Computed values

At the PBEsol+D3 level, As1 Li1 Sr1 [P-6m2, hexagonal] shows a volume of 23 Å³ per atom. Measurements on As1 Li1 Sr1 (Pnma) find a volume of 23.13 Å³/atom (295 K, diffraction).
At the r2SCAN meta-GGA level, YAgTe2 [P2/m] shows a volume of 32 Å³ per atom.